{"compound": "strontium-doped ZrO₂ in the polar Pca2_1 phase, Sr on 3.12% of cation sites with compensating V_O on 1.56% of O sites", "system": "(001) film at -3% biaxial strain, one quasi-random Zr31SrO63 cell", "method": "PBEsol", "remark": "not checked against measurements", "a-axis lattice constant [Å]": 5.109, "lattice parameter b [Å]": 4.904, "cell length c [Å]": 5.204}
{"compound": "wurtzite AlN with Ca on 8.33% of the cation sites and Hf on 8.33% of the cation sites", "system": "(0001) film at +2% biaxial strain, one quasi-random Al40Ca4Hf4N48 cell", "method": "r2SCAN", "remark": "not checked against measurements", "a-axis lattice constant [Å]": 3.271, "cell length c [Å]": 4.968}
{"compound": "Mo₃CoB₃", "space_group": "Cmcm", "system": "axes a < b < c", "method": "r2SCAN", "cell parameter a [Å]": 3.153, "b [Å]": 8.421, "cell length c [Å]": 10.730}
{"compound": "B3-type AlN with cation-site occupancies of 8.33% Zn and 4.17% V", "system": "stress-free, one quasi-random Al42Zn4V2N48 cell", "method": "r2SCAN", "remark": "not checked against measurements", "a-axis lattice constant [Å]": 4.394}
{"compound": "SrPd₅", "space_group": "P6/mmm", "method": "PBEsol", "cell parameter a [Å]": 5.3582, "cell length c [Å]": 4.3613, "measured": "a = 5.383, c = 4.392 Å (diffraction)"}
{"compound": "polar orthorhombic (Pca21) Hf0.5Zr0.5O2 with Mn on 3.12% of the cation sites and compensating vacancies on 1.56% of the O sites", "system": "stress-free, one quasi-random Zr16Hf15MnO63 cell", "method": "HSE06", "remark": "not checked against measurements", "a-axis lattice constant [Å]": 5.252, "lattice parameter b [Å]": 5.045, "cell length c [Å]": 5.085}
{"compound": "wurtzite Al0.67Sc0.33N with In on 4.17% of the cation sites", "system": "stress-free, one quasi-random Al30Sc16In2N48 cell", "method": "LDA", "remark": "not checked against measurements", "a-axis lattice constant [Å]": 3.260, "cell length c [Å]": 4.958}
{"compound": "LuPdIn", "space_group": "P6̄2m", "method": "r2SCAN", "cell parameter a [Å]": 7.660, "cell length c [Å]": 3.6787, "measured": "a = 7.62, c = 3.692 Å (room-temperature powder XRD)"}
{"compound": "NbRh₃", "space_group": "P6₃/mmc", "method": "r2SCAN", "cell parameter a [Å]": 5.5035, "cell length c [Å]": 4.4094}
{"compound": "Y-substituted polar orthorhombic HfO₂ with Y on 6.25% of cation sites, having compensating vacancies on 1.56% and uncompensated vacancies on 3.12% of its O sites", "system": "stress-free, one quasi-random Hf30Y2O61 cell", "method": "r2SCAN", "remark": "not checked against measurements; an electronic state is unsure", "a-axis lattice constant [Å]": 5.253, "lattice parameter b [Å]": 5.049, "cell length c [Å]": 5.073}
{"compound": "In-substituted wurtzite AlN (16.7% cation-site substitution)", "system": "(0001) film at -1% biaxial strain, one quasi-random Al40In8N48 cell", "method": "r2SCAN+rVV10", "remark": "not checked against measurements", "a-axis lattice constant [Å]": 3.140, "cell length c [Å]": 5.130}
{"compound": "wurtzite Al0.75Sc0.25N with Ca on 6.25% of the cation sites and compensating vacancies on 2.08% of the N sites", "system": "stress-free, one quasi-random Al33Sc12Ca3N47 cell", "method": "LDA", "remark": "not checked against measurements", "a-axis lattice constant [Å]": 3.259, "cell length c [Å]": 4.893}
{"compound": "B-substituted wurtzite Al₀.₆₇Sc₀.₃₃N (4.17% cation-site substitution)", "system": "stress-free, one quasi-random Al30Sc16B2N48 cell", "method": "HSE06", "remark": "not checked against measurements", "a-axis lattice constant [Å]": 3.266, "cell length c [Å]": 4.915}
{"compound": "barium-doped ZrO₂ in the polar Pca2_1 phase, Ba on 6.25% of cation sites with compensating V_O on 3.12% of O sites", "system": "(001) film at 0% biaxial strain, one quasi-random Zr30Ba2O62 cell", "method": "r2SCAN", "remark": "not checked against measurements", "a-axis lattice constant [Å]": 5.331, "lattice parameter b [Å]": 5.072, "cell length c [Å]": 5.160}
{"compound": "wurtzite Al0.67Sc0.33N with Y on 8.33% of the cation sites", "system": "(0001) film at -3% biaxial strain, one quasi-random Al28Sc16Y4N48 cell", "method": "r2SCAN+rVV10", "remark": "not checked against measurements", "a-axis lattice constant [Å]": 3.227, "cell length c [Å]": 5.205}
{"compound": "La-doped layered hexagonal Al₀.₇₅Sc₀.₂₅N (12.5% of cation sites, layers held flat)", "system": "stress-free, one quasi-random Al30Sc12La6N48 cell", "method": "PBEsol", "remark": "not checked against measurements", "a-axis lattice constant [Å]": 3.557, "cell length c [Å]": 4.344}
{"compound": "AlB2-type tantalum diboride", "method": "RPBE", "cell parameter a [Å]": 3.1151, "cell length c [Å]": 3.339, "measured": "a = 3.078 Å (hexagonal)"}
{"compound": "layered hexagonal phase of AlN containing beryllium at 12.5% and silicon at 12.5% of the cation sites, constrained to stay flat", "system": "stress-free, one quasi-random Al36Be6Si6N48 cell", "method": "r2SCAN", "remark": "not checked against measurements", "a-axis lattice constant [Å]": 3.226, "cell length c [Å]": 4.159}
{"compound": "zinc blende GaN with Dy on 16.7% of the cation sites", "system": "stress-free, one quasi-random Ga40Dy8N48 cell", "method": "LDA", "remark": "not checked against measurements", "a-axis lattice constant [Å]": 4.575}
{"compound": "Hf₀.₅Zr₀.₅O₂ (polar orthorhombic, Pca2_1) co-doped with Gd on 6.25% and Ge on 3.12% of cation sites, with charge-compensating vacancies on 1.56% of the O sublattice", "system": "stress-free, one quasi-random Zr15Hf14Gd2GeO63 cell", "method": "r2SCAN", "remark": "not checked against measurements", "a-axis lattice constant [Å]": 5.277, "lattice parameter b [Å]": 5.076, "cell length c [Å]": 5.107}
{"compound": "HfNi₂Si₂", "space_group": "I4/mmm", "method": "r2SCAN", "cell parameter a [Å]": 3.723, "cell length c [Å]": 9.627}
{"compound": "(Mg, Si)-codoped w-AlN with Mg on 16.7% and Si on 16.7% of cation sites", "system": "(0001) film at +2% biaxial strain, one quasi-random Al32Mg8Si8N48 cell", "method": "r2SCAN+rVV10", "remark": "not checked against measurements", "a-axis lattice constant [Å]": 3.179, "cell length c [Å]": 4.919}
{"compound": "180° domain boundary on (101̄0) in wurtzite Al₀.₈₃₃Ca₀.₀₈₃Si₀.₀₈₃N", "system": "the zigzag inversion boundary IDB*, one random arrangement of 216 sites", "method": "r2SCAN+rVV10", "a-axis lattice parameter (single domain) [Å]": 3.140, "single-domain lattice constant c [Å]": 5.033}
{"compound": "TiO₂ in the anatase structure", "system": "(100) film at +3% biaxial strain, space group Imma, the ideal anatase cell's axes", "method": "r2SCAN+rVV10", "remark": "not checked against measurements", "a-axis lattice constant [Å]": 3.683, "b [Å]": 3.888, "unit-cell dimension c [Å]": 9.814, "V per formula unit [Å3]": 35.13}
{"compound": "(Zn, Hf)-codoped w-AlN with Zn on 16.7% and Hf on 16.7% of cation sites", "system": "(0001) film at -3% biaxial strain, one quasi-random Al32Zn8Hf8N48 cell", "method": "PBEsol", "remark": "not checked against measurements", "a-axis lattice constant [Å]": 3.122, "cell length c [Å]": 5.194}
{"compound": "Be-doped layered hexagonal Zn₀.₆₇Mg₀.₃₃O (16.7% of cation sites, layers held flat)", "system": "stress-free, one quasi-random Zn24Mg16Be8O48 cell", "method": "r2SCAN", "remark": "not checked against measurements", "a-axis lattice constant [Å]": 3.303, "cell length c [Å]": 4.467}
{"compound": "perovskite BaSnO3", "system": "(111) film at +2% biaxial strain, space group R-3m, pseudocubic axes a ≤ b ≤ c", "method": "r2SCAN+rVV10", "remark": "not checked against measurements; functionals give different space groups", "a-axis lattice constant [Å]": 4.161, "b [Å]": 4.161, "unit-cell dimension c [Å]": 4.161, "V per formula unit [Å3]": 71.99, "mean metal–anion–metal bridging angle between octahedra [deg]": 180.0, "maximum deviation of the cell angles from 90° [deg]": 1.2}
{"compound": "LuRu", "space_group": "Pm-3m", "method": "PBEsol", "cell parameter a [Å]": 3.2857, "measured": "a = 3.329 Å (diffraction)"}
{"compound": "In-doped layered hexagonal GaN (33.3% of cation sites, layers held flat)", "system": "clamped to the wurtzite phase's (0001) plane at -3% biaxial strain, one quasi-random Ga32In16N48 cell", "method": "LDA", "remark": "not checked against measurements", "a-axis lattice constant [Å]": 3.170, "cell length c [Å]": 6.011}
{"compound": "polar orthorhombic (Pca21) Hf0.5Zr0.5O2 with Ce on 9.38% of the cation sites", "system": "stress-free, one quasi-random Zr15Hf14Ce3O64 cell", "method": "r2SCAN+rVV10", "a-axis lattice constant [Å]": 5.279, "lattice parameter b [Å]": 5.081, "cell length c [Å]": 5.109}
{"compound": "perovskite SrTiO₃/BaTiO₃ (111) superlattice", "system": "3 and 1 cation planes in turn, stress-free, space group Cm, pseudocubic axes a ≤ b ≤ c", "method": "PBEsol", "remark": "not checked against measurements; its symmetry isn't settled", "a-axis lattice constant [Å]": 3.916, "b [Å]": 3.918, "unit-cell dimension c [Å]": 3.920, "V per formula unit [Å3]": 60.15, "mean metal–anion–metal bridging angle between octahedra [deg]": 174.7, "maximum deviation of the cell angles from 90° [deg]": 0.1}
{"compound": "Mg-doped rutile TiO₂ (1 Mg on Ti sites and 1 on interstitial sites per 8 f.u.)", "system": "lowest arrangement found, stress-free, space group P1, the ideal rutile cell's axes a ≤ b", "method": "r2SCAN+rVV10", "remark": "not checked against measurements", "a-axis lattice constant [Å]": 4.887, "b [Å]": 4.980, "unit-cell dimension c [Å]": 2.886, "V per formula unit [Å3]": 34.88, "maximum deviation of the cell angles from 90° [deg]": 6.6}